Al3PSe3 in Pc, No. 7 by DD-RSH-CAM with spin-orbit coupling => computed energy band gap 2.63 eV
CaEr2O4 (calcium erbium oxide) in Pnma, No. 62 by DFT (r2SCAN) (remark: 4f levels left out) => computed energy band gap 4.34 eV
La2MgO4 (lanthanum magnesium oxide) in I4/mmm, No. 139 by hybrid DFT (HSE06) => computed energy band gap 4.18 eV
Y2SeS2 in Fddd, start: r²SCAN by GW (G0W0 from r²SCAN) => computed energy band gap 2.97 eV
raspite (O4PbW) in P21/c, No. 14 by DD-r²SCANH with spin-orbit coupling => computed energy band gap 4.43 eV [experimental value: optical gap = 3.75 eV (6 K, exciton band from reflectance with Kramers-Kronig analysis)]
Li2O6SiW in R3, No. 146 by DFT (r2SCAN) => computed energy band gap 3.51 eV
LiBF4 in I41/a by DD-r²SCANH => computed energy band gap 15.86 eV
Ag4PbHgO4 (silver lead mercury oxide) in C2, No. 5 by hybrid DFT (HSE06) => computed energy band gap 1.57 eV
LuCr2O7 in P1 by r²SCAN+U => computed energy band gap 0.00 eV
Ba2O7Se2 in P21/m, No. 11 by DD-r²SCANH with spin-orbit coupling => computed energy band gap 7.44 eV
CsPbCl3 (cesium lead chloride) in P-1, No. 2 by an optimally tuned hybrid with spin-orbit coupling => computed energy band gap 5.47 eV
intermetallic U2CoOs in P213, No. 198 by DFT (r2SCAN) => computed energy band gap 0.00 eV
As2KTe in P21/m, No. 11 by r²SCAN+rVV10 => computed energy band gap 1.01 eV
ilmenite BiNaO3 by hybrid DFT (HSE06) => computed energy band gap 2.69 eV [experimental value: band gap = 2.62 eV]
SrCu2P4 in I4/mmm by HSEsol => computed energy band gap 0.00 eV
Cs2CrBr2Cl2 in Cmce by DFT-PBE => computed energy band gap 1.04 eV
K2CoSe2 (potassium cobalt selenide) in Immm, No. 71 by DFT-PBEsol => computed energy band gap 0.00 eV
CdBeTe2 in I-42d by hybrid DFT (HSE06) => computed energy band gap 2.67 eV
Ba2Fe2O5 in R-3m by DFT (r2SCAN) => computed energy band gap 2.42 eV
CsPdF3 (cesium palladium fluoride) in R-3m, No. 166 by hybrid DFT (HSE06) => computed energy band gap 3.80 eV
TiVN2 (titanium vanadium nitride) in R-3m, No. 166 by DFT (r2SCAN) => computed energy band gap 0.00 eV
K4TlF5 in Immm by hybrid DFT (HSE06) => computed energy band gap 4.69 eV
CsLuS2 (cesium lutetium sulfide) in R-3m, No. 166 by hybrid DFT (HSE06) => computed energy band gap 2.98 eV
ordered Mg2.5Zn0.5As2 in Pm, No. 6 by hybrid DFT (HSE06) => computed energy band gap 1.11 eV